Task: estimate the PBE result for Ga2NP in Pmc21 (remark: doubtful: the gap is so narrow that the bands may be crossed or inverted).
Answer: theoretical direct band gap 0.175 eV

Q: What does PBEsol give for trigonal Hf4Mo2CN5 in P-3m1?
A: The D(E) averaged from about 0.4 eV below to about 0.4 eV above EF is 0.383 states/eV per atom.

Task: estimate the PET-OMat-S (machine-learned potential) result for rhombohedral MgCr4S6 in R-3.
Answer: second-order elastic constant C44 52.66 GPa, Poisson's ratio (Voigt–Reuss–Hill average) 0.167, aggregate compressional wave velocity VP 5.642 km s⁻¹, aggregate shear-wave velocity VS 3.567 km s⁻¹ and elastic Debye temperature θD 457.5 K

Q: What does PBE+D3(BJ) give for trigonal Mo2S2SeTe in P3m1 (-1% uniaxial strain along [11-20])?
A: The atomic volume is 19.2 Å³/atom.

Task: estimate the GW (G0W0 from PBE) result for trigonal LaYS3 in P3m1 (+2.4% uniaxial strain along [0001]).
Answer: theoretical direct band gap 3.322 eV
As measured, unstrained LaYS3 (P21/m) has a band gap of 2.0 eV (at an unstated temperature).

Q: What does r2SCAN give for hexagonal ScTlS2 in P63/mmc?
A: The atomic volume is 23.2 Å³/atom.

Task: estimate the HSE06@PBE result for trigonal BaMg2Bi2 in P-3m1.
Answer: theoretical direct band gap 1.298 eV

Q: What does LDA give for Ba3In2O5F2 in I4/mmm?
A: The atomic volume is 16.1 Å³/atom.